First-principles data

r2SCAN predicts that tetragonal EuFe2As2 (europium iron arsenide) [#139] has a magnetic moment of 0.00 μB per atom. As measured, EuFe2As2 (Fmmm) has a saturation moment per atom of 1.4 μB (in a saturating field, along c, 2 K, SQUID magnetometry).